{"formula": "Ca3RhPt2Cd3", "sg": "P-62m", "xc": "DFT (r2SCAN)", "r2SCAN resistivity of a square wire of width 8 nm at room temperature [μΩ cm]": 40.1}
{"formula": "Li2HgPb", "sg": "Fm-3m", "xc": "DFT-PBEsol", "logarithmically averaged phonon energy ħω_log [meV]": 6.6, "λL (clean limit) [nm]": 33, "coherence length ξ of the defect-free superconductor [nm]": 336, "relative spread of the superconducting gap Δk across the Fermi surface [%]": 31, "λep⟨(ħω)²⟩ [meV²]": 154}
{"formula": "tetragonal SrCa₃Pd", "sg": "No. 123", "xc": "DFT-PBEsol", "ΔHf [eV atom⁻¹]": -0.25}
{"formula": "tetragonal Sr₂Mg₂Sb₃As", "sg": "No. 99", "xc": "DFT (r2SCAN)", "mass density [g/cm3]": 4.80, "cohesive energy [eV atom⁻¹]": 3.10, "density of states at the Fermi energy [per eV per atom]": 0.163}
{"formula": "Hf2PTe", "sg": "P63/mmc", "xc": "DFT (r2SCAN)", "magnetization M [μB per atom]": 0.00}
{"formula": "Li3SbTe8", "sg": "I4/mmm", "xc": "r2SCAN+rVV10", "width of the transparency window above the lowest plasmon [eV]": 0.00, "energy width of the hyperbolic regime [eV]": 0.00, "C* value in CIELAB colour space": 3, "lightness L*": 91, "a* value": -1, "b* component in CIE L*a*b* color space": 3}
{"formula": "orthorhombic AgO", "sg": "No. 66", "xc": "DFT (r2SCAN)", "width of the transparency window above the lowest plasmon [eV]": 0.00, "energy width of the hyperbolic regime [eV]": 0.00, "C* value in CIELAB colour space": 7, "lightness L*": 63, "a* value": -1, "b* component in CIE L*a*b* color space": -7}
{"formula": "CsNaPO3F", "sg": "P21/m", "xc": "hybrid DFT (HSE06)", "theoretical minimum direct band gap [eV]": 6.36}
{"formula": "orthorhombic SbSCl", "sg": "No. 62", "xc": "HSE06+D3", "average volume per atom [Å³ per atom]": 23.9}
{"formula": "monoclinic Ag₂SeI₆", "sg": "No. 12", "xc": "r2SCAN, of the electrons alone, at long wavelengths", "optical birefringence": 1.886, "RI": 3.085}
{"formula": "rhombohedral InNbF₆", "sg": "No. 148", "xc": "DFT (r2SCAN)", "ΔHf [eV atom⁻¹]": -3.02}
{"formula": "TlFeSe2", "sg": "Fdd2", "xc": "r2SCAN+rVV10, averaged at 300 K", "mean hole effective mass mh* [m0]": 0.81}
{"formula": "rhombohedral Be₂ZnP₂", "sg": "No. 160", "xc": "DFT-PBEsol", "mass density [g/cm3]": 3.26}
{"formula": "MoAlB MAB phase", "xc": "DFT-PBEsol", "ΔHf [eV atom⁻¹]": -0.48, "lab value": "formation enthalpy -132 kJ/mol (layered orthorhombic MoAlB, ceramic, 298 K, thermal analysis and calorimetry with literature data for MoB and Al)"}
{"formula": "trigonal LiTlMg₂Te₃", "sg": "No. 156", "xc": "G0W0@r2SCAN, before the exciton", "theoretical G0W0 band gap without excitonic effects [eV]": 2.81}
{"formula": "trigonal CsBe₂Cl₅", "sg": "No. 157", "xc": "r2SCAN, of the electrons alone, at long wavelengths", "optical birefringence": 0.041, "RI": 1.651}
{"formula": "tetragonal TaIr₂Zn", "sg": "No. 139", "xc": "DFT-PBEsol", "theoretical electronic band gap [eV]": 0.00}
{"formula": "K3BF6", "sg": "Fm-3m", "xc": "DFT (r2SCAN)", "magnetization M [μB per atom]": 0.00}
{"formula": "CsPbPO4", "sg": "Pnma", "xc": "DFT (r2SCAN)", "mass density [g/cm3]": 5.63, "signed distance to the hull of all other phases (positive above) [meV atom⁻¹]": -38, "cohesive energy [eV atom⁻¹]": 4.82}
{"formula": "tetragonal Ca₃PbH₄", "sg": "No. 123", "xc": "DFT (r2SCAN)", "average volume per atom [Å³ per atom]": 17.2}
{"formula": "orthorhombic PtSnSe", "sg": "No. 31", "xc": "r2SCAN+rVV10", "ΔHf [eV atom⁻¹]": -0.63}
{"formula": "Li3Pd3InGaGe4", "sg": "Pbam", "xc": "DFT (r2SCAN)", "mass density [g/cm3]": 6.94, "signed distance to the hull of all other phases (positive above) [meV atom⁻¹]": 53, "cohesive energy [eV atom⁻¹]": 3.56, "density of states at the Fermi energy [per eV per atom]": 0.27}
{"formula": "monoclinic TiNF", "sg": "No. 14", "xc": "optB86b-vdW", "ΔHf [eV atom⁻¹]": -2.40}
{"formula": "MnPS3", "sg": "C2/m", "xc": "r2SCAN+rVV10, averaged at 300 K", "mean hole effective mass mh* [m0]": 2.22}
{"formula": "rhombohedral NaHCl₂", "sg": "No. 166", "xc": "r2SCAN+rVV10", "mass density [g/cm3]": 1.78, "cohesive energy [eV atom⁻¹]": 2.88}
{"formula": "monoclinic RbSbP₂S₆", "sg": "No. 4", "xc": "r2SCAN+rVV10, for one domain at 0 K", "unsigned longitudinal piezoelectric modulus d in the c direction [pC/N]": 0.0}
{"formula": "YCl", "sg": "R-3m", "xc": "r2SCAN+rVV10", "mass density [g/cm3]": 3.74, "signed distance to the hull of all other phases (positive above) [meV atom⁻¹]": 42, "cohesive energy [eV atom⁻¹]": 4.65, "density of states at the Fermi energy [per eV per atom]": 0.57}
{"formula": "Na3HO", "sg": "R-3m", "xc": "rev-vdW-DF2", "average volume per atom [Å³ per atom]": 15.2}
{"formula": "rhombohedral AuGaS₂", "sg": "No. 166", "xc": "r2SCAN+rVV10", "mass density [g/cm3]": 6.92, "cohesive energy [eV atom⁻¹]": 3.74}
{"formula": "trigonal NaSrLaI₆", "sg": "No. 163", "xc": "DFT (r2SCAN)", "average volume per atom [Å³ per atom]": 45.0}
{"formula": "rhombohedral Ba₂AgO₂Cl", "sg": "No. 166", "xc": "r2SCAN+rVV10", "average volume per atom [Å³ per atom]": 25.6}
{"formula": "orthorhombic TiSnO₄", "sg": "No. 35", "xc": "DFT (r2SCAN)", "clamped-ion dielectric permittivity ε(∞)": 5.06, "lowest zone-centre optical mode frequency [cm^-1]": 133, "highest optical phonon frequency for q → 0 including the nonanalytic term [cm^-1]": 804}